Calculated properties

Formula & Space group & System & Method & Remark & Result & experiment \\
\hline
AlAu$_{2}$ & No. 36 & - & WC & - & density of states N(E) averaged over approximately E$_{F}$ ± 0.2 eV 0.268 states/eV per atom & - \\
W3Ta & Pm-3n & - & r²SCAN & - & Poisson's ratio (Voigt–Reuss–Hill average) 0.333; longitudinal sound velocity v$_{l}$ (polycrystalline) 4.815 km s⁻¹; polycrystalline shear wave velocity 2.410 km s⁻¹; Debye temperature from elastic wave velocities 314.7 K & - \\
ordered Zr$_{0.25}$Ti$_{0.75}$CoSi & No. 107 & - & r²SCAN & - & V/N 13.6 Å^3/atom & - \\
zirconium triselenide & No. 11 & +1.5% (001) biaxial strain & GFN1-xTB (tight binding) & - & V/N 22.4 Å^3/atom & unstrained ZrSe3 (P21/m): volume 23.74 Å³/atom (diffraction) \\
BN & F-43m & +1.5% shear strain between [110] and [001] & CHGNet 0.3.0+D3(BJ) (machine-learned potential) & - & softest optical mode frequency at q = 0 (negative if unstable) 743.0 cm-1 & - \\
Cd5Se2Te3 & R3m & - & HSE12s+SOC & - & theoretical band gap 0.81 eV & CdSe0.4Te0.6 (alloy): band gap 1.32 eV (minimum of gap versus composition) \\
ordered Sr$_{0.5}$Ca$_{0.5}$AuAl & No. 164 & keeping the SrCaAu$_{2}$Ga$_{2}$ lattice & r²SCAN & - & density of states N(E) averaged over approximately E$_{F}$ ± 0.2 eV 0.566 states/eV per atom; direction-averaged Drude plasma frequency 4.898 eV; ħω_p,ab 5.557 eV; unscreened plasma frequency along c 3.198 eV; direction-averaged resistivity scaling figure of merit (ρ$_{0λ}$) 14.48 10⁻¹⁶ Ω m²; ρ$_{0λ}$ within the basal plane 11.61 10⁻¹⁶ Ω m² & - \\
C4Mn & Pnnm & in the unit cell of MnB4 & r²SCAN & doubtful & magnetic moment 0.36 μB/atom & - \\
NiMo$_{3}$ & No. 223 & - & r²SCAN & - & D$_{calc}$ 10.05 g/cm3; mean nearest-neighbour distance 2.500 angstrom; lattice constant a 4.857 angstrom; avg. NN distance at the Mo site (14 neighbors) 2.822 angstrom & - \\
ordered AlSb$_{0.25}$P$_{0.75}$ & No. 4 & keeping the Al$_{4}$SbAs$_{3}$ lattice & HSE06 & without LO-TO splitting & highest-frequency Γ mode without LO–TO splitting 409 cm-1 & - \\
MgLuNO & P4/mmm & - & GGA-PBEsol & - & V/N 11.8 Å^3/atom & - \\
KH$_{4}$WNS$_{4}$ & No. 82 & - & LDA & - & V/N 18.0 Å^3/atom & - \\
Ir$_{2}$Sc$_{3}$Hf & No. 42 & - & GGA-PBEsol & - & V/N 19.5 Å^3/atom & - \\
Mg6S5Se & P-3m1 & - & MACE-MPA-0 (machine-learned potential) & - & elastic stiffness coefficient c$_{44}$ 45.18 GPa; Poisson's ratio (Voigt–Reuss–Hill average) 0.233; longitudinal sound velocity v$_{l}$ (polycrystalline) 6.802 km s⁻¹; polycrystalline shear wave velocity 4.015 km s⁻¹; Debye temperature from elastic wave velocities 503.2 K & - \\
Ni2P & Fm-3m & - & HSE06 & - & density of states N(E) averaged over approximately E$_{F}$ ± 0.2 eV 0.537 states/eV per atom; ⟨v$_{F}$⟩ 6.923 10⁵ m/s & - \\
sulphur trioxide & No. 14 & shear strain of +4.5% between the [001] and [010] directions & HSE06+D3(BJ) & - & theoretical band gap 7.78 eV & - \\
Sc2Zr2Cu & I4/mmm & on the lattice of Sc2Zr2Ag & HSE06 & - & density of states N(E) averaged over approximately E$_{F}$ ± 0.2 eV 1.213 states/eV per atom & - \\
ordered In$_{0.5}$Ga$_{0.5}$As$_{0.75}$Sb$_{0.25}$ & No. 156 & -1% (0001) biaxial strain & r²SCAN & - & lattice constant a 4.186 angstrom; lattice constant c 14.11 angstrom; D$_{calc}$ 5.549 g/cm3; mean nearest-neighbour distance 2.547 angstrom; smallest first-neighbour distance of arsenic 2.468 angstrom; longest As–X distance (X = first-shell neighbor) 2.627 angstrom & - \\
TiFeF$_{6}$ & No. 2 & - & GGA-PBEsol & not the ground state & heat of formation -2.85 eV per atom & - \\
Ir2NiAu2 & R-3m & - & r²SCAN & - & V/N 14.9 Å^3/atom & - \\
PtPdTi$_{6}$ & No. 200 & - & r²SCAN & - & heat of formation -0.52 eV per atom & - \\
Zn$_{5}$MgS$_{2}$Te$_{4}$ & No. 156 & - & GGA-PBEsol & - & compression modulus 52 GPa & - \\
skippenite (Bi2Se2Te) & R-3m & -1.5% biaxial strain in the (0001) plane & PET-OMat-S+D3(BJ) (machine-learned potential) & - & V/N 29.8 Å^3/atom & unstrained Bi2Se2Te (R-3m): volume 29.43 Å³/atom (diffraction) \\
CrV$_{2}$Ti & No. 123 & - & MACE-MPA-0 (machine-learned potential) & - & heat of formation 0.02 eV per atom & - \\